crystal & space group & system & theory & remark & result & measured \\
\hline
arsenopyrite-type RuSbS & - & - & DD-RSH-CAM with spin-orbit coupling & - & calculated band gap 1.28 eV & - \\
Ti$_{4}$Au$_{5}$C$_{3}$ & P$\bar{3}$m1 & - & DFT (r2SCAN) & - & energy of formation -0.62 eV/atom & - \\
MgCo$_{2}$Al$_{6}$O$_{12}$ & I4$_{1}$/amd & - & r2SCAN+U+rVV10 & - & bulk modulus 211 GPa & - \\
Pb$_{8}$RhTi$_{15}$O$_{39}$F(010) surface & Cm & - & DFT (r2SCAN) & - & surface energy 1.73 J/m2 & - \\
Tl$_{2}$OsO$_{6}$ & P4$_{2}$/mnm & - & DFT (r2SCAN) & - & shear modulus 39 GPa; Young's modulus 107 GPa & - \\
Sc$_{2}$TeSe$_{2}$ & R$\bar{3}$m & - & HSE06+D3 & - & calculated band gap 1.60 eV & - \\
Sc$_{2}$SiO$_{5}$(011) surface & P$\bar{1}$ & - & DFT (r2SCAN) & - & surface energy 1.34 J/m2 & - \\
Ag$_{2}$GeO$_{3}$ & P2$_{1}$2$_{1}$2$_{1}$ & - & DD-r2SCANH with spin-orbit coupling & - & calculated band gap 1.75 eV & Ag2GeO3 (phase not stated): band gap 1.8 eV \\
GaAsO4 & P21/c & - & r2SCAN+rVV10 & - & electrons' distance to the next band at their edge 4.10 eV; holes' least distance to the next band, among the states near their edge 0.55 eV; hole mass in the lightest direction 1.27 mₑ; hole mass in the heaviest direction 2.09 mₑ; distance from the holes' edge to the other spin's 0.00 eV; holes' distance to the next band at their edge 0.65 eV & - \\
HfZr$_{2}$(10$\bar{1}$1) surface & P6/mmm & - & DFT (r2SCAN) & - & work function 3.85 eV & - \\
Sc$_{12}$Co$_{2}$OsSnSi$_{2}$ & P$\bar{6}$ & - & DFT (r2SCAN) & - & bulk modulus 87 GPa & - \\
BiTiRuO6 & P312 & - & DFT (r2SCAN) & - & net moment 0.00 μB/atom & - \\
CaY$_{14}$HfON$_{15}$ & Pmma & - & r2SCAN+rVV10 & - & shear modulus 131 GPa; Young's modulus 313 GPa & - \\
YGe$_{2}$ & Cmcm & - & DFT (r2SCAN) & - & density 6.03 g/cm³; energy above competing phases 31 meV/atom; cohesive energy 4.62 eV/atom; states at Fermi level 0.42 per eV per atom & - \\
Cs$_{2}$TlUCl$_{6}$ & P2$_{1}$/c & - & r2SCAN+rVV10 & the magnetic order is undecided & net moment 0.30 μB/atom & - \\
Pt$_{6}$SnBi & I4/mmm & - & DFT (r2SCAN) & - & energy of formation -0.24 eV/atom & - \\
Hf$_{3}$Pt(110) surface & Pm$\bar{3}$n & - & DFT (r2SCAN) & - & work function 3.33 eV & - \\
Mg2FeTa2O8 & C2/c & - & r2SCAN+U & the magnetic order is undecided & largest atomic moment 3.44 μB; magnetisation 0.32 T; lead of parallel spins over the best other order -1 meV per magnetic atom & - \\
langasite-type Ca$_{3}$Al$_{3}$TaSi$_{2}$O$_{14}$ & - & - & hybrid DFT (HSE06) & - & calculated least direct gap 6.55 eV; calculated band gap with spin-orbit coupling 6.42 eV; density 4.01 g/cm³; energy above competing phases 1 meV/atom & density 4.04 g/cm³ (langasite type, single crystal, 298 K) \\
ZrS$_{3}$ & P2$_{1}$/m & - & DD-r2SCANH with spin-orbit coupling & - & calculated band gap 2.28 eV & band gap 2.0 eV (roughly, at an unstated temperature) \\
K$_{2}$Ba$_{2}$(O$_{2}$)$_{3}$ & I2$_{1}$3 & - & hybrid DFT (HSE06) & - & calculated band gap 4.83 eV & - \\
InCrS$_{2}$ & P2/c & - & DFT (r2SCAN) & - & volume 20.3 Å³/atom & - \\
YInTe$_{2}$ & R$\bar{3}$m & - & r2SCAN+rVV10 & - & volume 33.2 Å³/atom & - \\
LaCoSi3 & C2/m & (001) surface, another cut, no spin & DFT (r2SCAN) & - & surface energy 1.20 J/m2 & - \\
LiVO(PO$_{4}$) & P$\bar{1}$ & - & r2SCAN+U & - & energy of formation -2.57 eV/atom & - \\
ScCu$_{3}$As$_{2}$ & P$\bar{3}$m1 & - & DFT (r2SCAN) & - & net moment 0.00 μB/atom & - \\
Ni$_{4}$GeO$_{6}$ & Pmma & - & r2SCAN+U & - & density 6.17 g/cm³; energy above competing phases 48 meV/atom & - \\
tetragonal Cs2PdI4 & P4/mmm & - & DD-r2SCANH with spin-orbit coupling & - & calculated band gap 2.93 eV & - \\
ordered In$_{0.75}$Ga$_{0.25}$N & P6$_{3}$mc & - & hybrid DFT (HSE06) & - & calculated band gap 1.10 eV & - \\
Zr$_{3}$N$_{4}$ & R3m & - & DFT-PBEsol & - & energy of formation -1.60 eV/atom & - \\
LaAcAl2O6 & Fm-3m & (110) surface & DFT (r2SCAN) & - & surface energy 1.55 J/m2 & - \\
rhombohedral GeTe & - & - & vdW-DF3-opt2 & - & density 6.07 g/cm³; energy above competing phases -52 meV/atom & density 6.19 g/cm³ (rhombohedral) \\